{"formula": "Sc5Hf6N12", "sg": "P-3m1", "xc": "r2SCAN meta-GGA", "formation enthalpy [eV atom⁻¹]": -1.95}
{"formula": "BaCa2(O2)3", "sg": "P-1", "xc": "HSE06 hybrid DFT", "calculated bandgap energy [eV]": 4.98}
{"formula": "Lu11AgTa4O28", "sg": "C2", "xc": "r²SCANh", "calculated E_g (with SOC) [eV]": 1.52, "crystallographic density D_x [g/cc]": 9.51, "decomposition energy ΔE_d (compound minus competing phases) [meV/atom]": 47}
{"formula": "Cu3As", "sg": "Cmcm", "xc": "a learned potential, on a structure that the potential relaxed and DFT didn't", "equilibrium volume V_0 from ML force field relaxation only (no DFT relaxation) [Å³ per atom]": 14.32, "MLFF formation energy E_form of the MLFF-optimised structure without DFT re-optimisation [eV atom⁻¹]": 0.115, "ΔE_MLIP vs. competing phases (MLIP-relaxed, not DFT-relaxed) [meV/atom]": 134, "experiment": "Cu3As (P-3c1): volume = 13.48 Å³/atom (diffraction); Cu3As (phase not stated): formation enthalpy = -2.8 kcal/mol (298 K)"}
{"formula": "LiTa3Os4", "sg": "P4/mmm", "xc": "r2SCAN meta-GGA", "crystallographic density D_x [g/cc]": 17.91, "decomposition energy ΔE_d (compound minus competing phases) [meV/atom]": 20, "cohesive energy per atom [eV atom⁻¹]": 7.62, "DOS at the Fermi level [per eV per atom]": 0.14}
{"formula": "Na2MnTeO6", "sg": "P-31c", "xc": "r²SCAN+rVV10", "volume [Å³ per atom]": 11.7}
{"formula": "RhTi3V4S14 (0001)", "sg": "P3", "xc": "RPBE", "CO adsorption energy (RPBE) [eV]": -1.22}
{"formula": "InSe", "sg": "P-3m1", "xc": "vdW-DF3-opt2", "formation enthalpy [eV atom⁻¹]": -0.48, "experiment": "InSe (phase not stated): formation enthalpy = -28 kcal/mol, or -0.607 eV/atom (298 K)"}
{"formula": "ThP2O7", "sg": "P-1", "xc": "r2SCAN meta-GGA", "stabilization energy due to electron self-trapping [eV]": 1.32, "electron polaron level depth (E_CBM − ε_pol) [eV]": 2.66, "E_CBM − E_level for an electron self-trapped on thorium [eV]": 2.66}
{"formula": "Y2N", "sg": "R-3m", "xc": "r²SCAN+rVV10", "formation enthalpy [eV atom⁻¹]": -1.28}
{"formula": "LiNiCuSi", "sg": "F-43m", "xc": "r2SCAN meta-GGA", "bulk elastic modulus [GPa]": 141}
{"formula": "monoclinic Y2O3", "xc": "r²SCAN+rVV10", "bulk elastic modulus [GPa]": 157, "experiment": "bulk modulus = 159 GPa (powder, pressure-volume equation of state)"}
{"formula": "Li3La3RuPd2", "sg": "P-62m", "case": "interstitial H", "xc": "BEEF-vdW", "binding energy (BE) of one additional H atom [eV]": 0.48, "relaxation volume of one H interstitial [Å³]": 3.3, "difference in total cell magnetic moment (with minus without one interstitial H atom) [μB]": 0.00}
{"formula": "L10 MnPd", "sg": "P4/mmm", "xc": "r2SCAN meta-GGA", "volume [Å³ per atom]": 14.7, "experiment": "volume = 14.84 Å³/atom (diffraction)"}
{"formula": "SrRuIn4", "sg": "Pmma", "xc": "r2SCAN meta-GGA", "bulk elastic modulus [GPa]": 61}
{"formula": "rock-salt NbC", "sg": "Fm-3m", "xc": "r2SCAN meta-GGA", "volume [Å³ per atom]": 11.3, "experiment": "volume = 11.16 Å³/atom (diffraction)"}
{"formula": "Li3Au2Ge2", "sg": "R-3m", "xc": "r2SCAN meta-GGA", "volume [Å³ per atom]": 16.2}
{"formula": "IrAl2", "sg": "Fm-3m", "xc": "r2SCAN meta-GGA", "calculated bandgap energy [eV]": 0.00}
{"formula": "ThO", "sg": "Fm-3m", "xc": "r²SCAN+rVV10", "crystallographic density D_x [g/cc]": 12.67, "decomposition energy ΔE_d (compound minus competing phases) [meV/atom]": 301, "cohesive energy per atom [eV atom⁻¹]": 7.49, "DOS at the Fermi level [per eV per atom]": 0.38}
{"formula": "Zr3Sb2N2 (0001)", "sg": "R-3m", "xc": "r2SCAN meta-GGA", "surface energy per unit area [J m⁻²]": 0.05}
{"formula": "Zr8N7", "sg": "Fm-3m", "case": "copper dissolved at low concentration", "xc": "r2SCAN meta-GGA", "Cu solution energy E_sol [eV]": 1.96, "enthalpy of dissolution per Cu atom at saturation [eV]": 2.36, "misfit volume of Cu [Å³]": 9.4, "excess of the dissolution enthalpy at saturation over its element-referenced value [eV]": 0.41}
{"formula": "Ga3Se4", "sg": "P-43m", "xc": "r²SCAN+rVV10", "net magnetic moment μ [μB per atom]": 0.00}
{"formula": "CuBF4", "sg": "Pbca", "xc": "r²SCAN+rVV10", "volume [Å³ per atom]": 11.2}
{"formula": "Pd2PtS", "sg": "Cmcm", "case": "(112) surface, slab: large", "xc": "r2SCAN meta-GGA", "energy of oxygen adsorption with the regularized-restored SCAN (r²SCAN) functional [eV]": 1.30, "OH adsorption energy (r2SCAN) [eV]": -0.26, "r²SCAN adsorption energy difference ΔE_O − ΔE_OH [eV]": 1.56}
{"formula": "beta-LiPb", "sg": "Pm-3m", "xc": "r2SCAN meta-GGA", "elastic shear modulus [GPa]": 11, "E-modulus [GPa]": 29}
{"formula": "Hf4GaC2", "sg": "Cmcm", "xc": "r2SCAN meta-GGA", "elastic shear modulus [GPa]": 118, "E-modulus [GPa]": 288}
{"formula": "Ac2MgSiN4", "sg": "P3121", "xc": "r2SCAN meta-GGA", "elastic shear modulus [GPa]": 75, "E-modulus [GPa]": 188}
{"formula": "LaGeSe3", "sg": "P21/c", "xc": "r²SCAN+rVV10", "volume [Å³ per atom]": 25.0}
{"formula": "Ba3BiO5", "sg": "C2", "case": "neutral vacant Ba site (Va_Ba)", "xc": "r²SCAN+rVV10", "total magnetic moment difference (cell with one vacancy minus perfect cell) [μB]": 0.00}
{"formula": "Ba2AlNbO6", "sg": "Fm-3m", "xc": "HSE06 hybrid DFT", "calculated bandgap energy [eV]": 4.60}
{"formula": "LuAl23B48", "sg": "R-3m", "xc": "GGA-PBEsol", "formation enthalpy [eV atom⁻¹]": -0.09}
{"formula": "Al2HfO5 (110)", "sg": "Pbam", "xc": "r2SCAN meta-GGA", "surface energy per unit area [J m⁻²]": 1.55}